r2SCAN run on BaRe₂Os₂B₄ (space group No. 81) finished: volume per atom = 13 Å³ per atom
r2SCAN run on K₂BaSnSeS₃ (space group No. 9) finished: volume per atom = 30 Å³ per atom
r2SCAN+rVV10 run on PbZrS3 (space group Pnma) finished: volume per atom = 23 Å³ per atom; vs experiment: volume 23.63 Å³/atom (diffraction)
r2SCAN run on HfTaW₂C (space group No. 123) finished: volume per atom = 15 Å³ per atom
r2SCAN run on MgTiN2 (space group R-3m) finished: volume per atom = 10 Å³ per atom
r2SCAN+rVV10 run on La₇Po₈ (space group No. 225) finished: volume per atom = 38 Å³ per atom
r2SCAN+rVV10 run on Sc8Sb7Te (space group Fm-3m) finished: volume per atom = 25 Å³ per atom
r2SCAN run on ScAl9N10 (space group P3m1) finished: volume per atom = 11 Å³ per atom
r2SCAN run on ZrTaB4 (space group P6/mmm) finished: volume per atom = 10 Å³ per atom
r2SCAN run on PbBi₄Ta₂O₁₁Te (space group No. 26) finished: volume per atom = 16 Å³ per atom
r2SCAN run on HgBe5I12 (space group I222) finished: volume per atom = 40 Å³ per atom
r2SCAN+U run on Ti₂WO₆ (space group No. 162) finished: volume per atom = 11 Å³ per atom
r2SCAN run on Hf₄C₃S (space group No. 194) finished: volume per atom = 14 Å³ per atom
r2SCAN run on KVS₂ (space group No. 166) finished: volume per atom = 21 Å³ per atom
rev-vdW-DF2 run on Ge₃AsTe₃ (space group No. 160) finished: volume per atom = 27 Å³ per atom
r2SCAN run on Mg₂Fe₃GeSi₂N₈ (space group No. 1) finished: volume per atom = 11 Å³ per atom
r2SCAN+rVV10 run on Ge₄Te₃Se (space group No. 186) finished: volume per atom = 27 Å³ per atom
r2SCAN run on TiNb₂O₆ (space group No. 136) finished: volume per atom = 11 Å³ per atom
r2SCAN+D4 run on Li₄Zn₂P₂S (space group No. 164) finished: volume per atom = 16 Å³ per atom
r2SCAN run on W₅Al₃ (space group No. 123) finished: volume per atom = 15 Å³ per atom
r2SCAN run on Tb4Hf3O12 (space group P-1) finished: volume per atom = 13 Å³ per atom
r2SCAN run on MoTc₂Ga (space group No. 131) finished: volume per atom = 14 Å³ per atom
HSEsol run on Sc₂Si₄O₁₁ (space group No. 15) finished: volume per atom = 11 Å³ per atom
r2SCAN run on TiGeO₄ (space group No. 31) finished: volume per atom = 10 Å³ per atom